PBEsol run on Mg7Se5Te2 in R3m finished: atomic volume = 28.1 Å3/atom
optB88-vdW run on Fe2Cr3O8 in No. 160 finished: atomic volume = 10.7 Å3/atom
PBEsol run on Na2AuCuSe2 in No. 12 finished: atomic volume = 25.0 Å3/atom
r2SCAN+rVV10 run on FeCoAl2 in No. 141 (remark: doubtful) finished: atomic volume = 11.7 Å3/atom
BEEF-vdW run on UPt2Sn in No. 194, +2.4% (0001) biaxial strain (remark: doubtful) finished: atomic volume = 23.3 Å3/atom
HSE06 run on GaAl2As3 in P3m1, +3.6% biaxial strain in the (0001) plane finished: atomic volume = 24.1 Å3/atom
PBEsol run on Mg2Pb3S3Se2 in No. 44, at 6 GPa finished: atomic volume = 21.8 Å3/atom
PBEsol run on Cu3AgO4 in P2 finished: atomic volume = 11.5 Å3/atom
rev-vdW-DF2 run on In4Al2N3Sb3 in No. 156 finished: atomic volume = 20.9 Å3/atom
EAM (force field) run on Fe (elemental iron) in No. 166 finished: atomic volume = 11.9 Å3/atom; vs measured: Fe (Im-3m): volume = 11.76 Å³/atom (298 K, diffraction)
r2SCAN+D3(BJ) run on C4H8N2O2Se in No. 2 finished: atomic volume = 9.6 Å3/atom
PBEsol run on MgSn5Te6 in No. 12 finished: atomic volume = 30.4 Å3/atom
r²SCAN run on Sc6Ag2Ga3Sn in No. 107 finished: atomic volume = 19.8 Å3/atom
SevenNet-0+D3(BJ) (machine-learned potential) run on C6H6N2O4Se in No. 9 finished: atomic volume = 10.8 Å3/atom
r2SCAN+D3(BJ) run on 1T-hafnium(IV) sulfide in No. 164, under uniaxial strain of -1% in the [0001] direction finished: atomic volume = 22.0 Å3/atom
PBEsol run on NaNbWO6 in No. 113, -0.5% (001) biaxial strain finished: atomic volume = 12.3 Å3/atom